Simulation summary

When hcp Zn (P63/mmc) is calculated with HSE06+D3, the cell parameter a is 2.595 Å and the c is 4.879 Å. Experiment gives it a = 2.66 Å (hex). We ran r2SCAN+rVV10 on A15 Nb3Pb (Pm-3n, no. 223) and found that its E_form is 0.01 eV per atom. Measurements on it find a formation enthalpy of -41.6 kJ/mol (high-temperature direct synthesis calorimetry).